Simulation summary

- SnGeSe2 (Pmn21): HSE06@PBE calculated energy band gap 0.92 eV
- Bi4PO4I (#12), biaxial ε∥ = +1.5%, (001) plane: DFT (PBEsol) (remark: doubtful: the gap is so narrow that the bands may be inverted) harmonic average of the effective mass of holes over crystal directions 0.656 mₑ
- ZrTa2SnS8 (P2): DFT (LDA) (remark: doubtful: it includes the strain energy of another functional's geometry) formation energy from the elements -1.10 eV per atom
- magnesium metavanadate (#12), P = 2 GPa: PET-MAD-S 1.6 (machine-learned potential) volume per atom 10.8 Å3/atom; vs experimental value: MgV2O6 (C2/m) at ambient pressure: volume 11.28 Å³/atom (diffraction)
- TaNbP2 (P3m1): DFT (PBEsol) formation energy from the elements -0.14 eV per atom
- Zn3MgO4 (#6): DFT (r2SCAN) volume per atom 11.9 Å3/atom
- brucite-type H2NiO2: PBE+D2 (remark: doubtful: it includes the strain energy of another functional's geometry) formation energy from the elements -0.86 eV per atom; vs experimental value: formation enthalpy -529.7 kJ/mol (298 K)
- AlB3As4 (Pmm2): GFN1-xTB (tight binding) volume per atom 17.8 Å3/atom
- Mo2W2Ge3Si5 (#6), uniaxial [010] strain of +3%, laterally clamped: DFT (PBEsol) avg. NN distance rNN 2.603 Å, smallest first-neighbour distance of tungsten 2.596 Å, longest W–X distance (X = first-shell neighbor) 2.712 Å
- Hg5Se4Te (#119), [001] axis strained uniaxially by +1%: MACE-MPA-0 (machine-learned potential) volume per atom 32.3 Å3/atom
- NiPtGeSi (#11), [100] axis strained uniaxially by +1%: DFT (PBE) longest Ge–X distance (X = first-shell neighbor) 2.636 Å, mean lateral strain ε_lat -0.392 %
- MoZr2Ti2C5 (#160), biaxial ε∥ = -1.5%, (0001) plane: MACE-MPA-0 (machine-learned potential) E_strained − E_unstrained 7.808 meV/atom, avg. in-plane stress (+ = tension) -7.413 GPa
- CsCl-type PdMn, [001] axis strained uniaxially by +2%: PET-OMat-S (machine-learned potential) volume per atom 15.2 Å3/atom; vs experimental value: unstrained PdMn (Pm-3m): volume 15.63 Å³/atom (diffraction)
- TiSiC2 (P3m1): DFT (PBEsol) electronic density of states near the Fermi level (within about 0.4 eV) 0.450 states/eV per atom
- γ-magnesium orthosilicate, applied [001]–[110] shear of +1.8%: rigid-ion Morse (force field) E_strained − E_unstrained 1.051 meV/atom, τ_shear 1.931 GPa
- CoW7 (#12), using the W7Mo cell parameters: DFT (PBEsol) electronic density of states near the Fermi level (within about 0.2 eV) 0.696 states/eV per atom, spin polarization near EF -16.47 %, max. atomic spin moment ms 1.515 μ_B
- Li7SbO6 (#146): RPBE (remark: doubtful: it includes the strain energy of another functional's geometry) formation energy from the elements -1.68 eV per atom
- PtCu (#123), P = 6 GPa: AM05 (remark: doubtful) electronic density of states near the Fermi level (within about 0.2 eV) 0.924 states/eV per atom
- PbRuSr2O6 (#123): DFT (r2SCAN) calculated energy band gap 0.00 eV
- NiCoFe2B4 (#6): PET-OMat-S (machine-learned potential) (remark: without LO-TO splitting) highest phonon wavenumber at q = 0 (without LO–TO splitting) 756 cm⁻¹
- ZnSnS2 (R3m): AM05 calculated direct band gap 1.179 eV
- Mo2WTaN4 (#156), [0001] axis strained uniaxially by -1%: DFT (PBEsol) volume per atom 10.0 Å3/atom
- Ni4GeSi3 (#6): DFT (PBE) electronic density of states near the Fermi level (within about 0.2 eV) 0.277 states/eV per atom
- YGaIn2N4 (#6): DFT (PBEsol) polycrystalline shear wave velocity 2.766 km s⁻¹, Debye temperature from elastic constants 376.2 K
- Mg5S3Se2 (#160): MACE-MPA-0 (machine-learned potential) formation energy from the elements -1.35 eV per atom
- GaIn3P4 (#215), (111) plane strained biaxially by +2.4%, remaining dimensions unchanged: DFT (PBE) E_strained − E_unstrained 12.94 meV/atom, avg. in-plane stress (+ = tension) 3.320 GPa
- cubic sodium tungstate, [111] axis strained uniaxially by -4.5%: r²SCAN0 calculated direct band gap 7.886 eV
- SnNbS2Se2 (#10), (100) plane strained biaxially by -2.4%, remaining dimensions unchanged: PBE+D3(BJ) avg. NN distance rNN 2.521 Å, smallest first-neighbour distance of tin 2.579 Å, longest Sn–X distance (X = first-shell neighbor) 2.712 Å
- GaZnPtCa (#160): DFT (r2SCAN) calculated energy band gap 0.00 eV
- NbW3Se6Te2 (Pm), -0.8% uniaxial strain along [010]: PBE+D3(BJ) E_strained − E_unstrained 0.777 meV/atom, axial stress under uniaxial loading (tensile positive) -1.345 GPa
- Ge5SiN8 (#82): DFT (PBE) static dielectric constant ε0 11.7
- Ta3Si5 (#47), using the Ta3Ge5 cell parameters: DFT (PBEsol) electronic density of states near the Fermi level (within about 0.2 eV) 0.440 states/eV per atom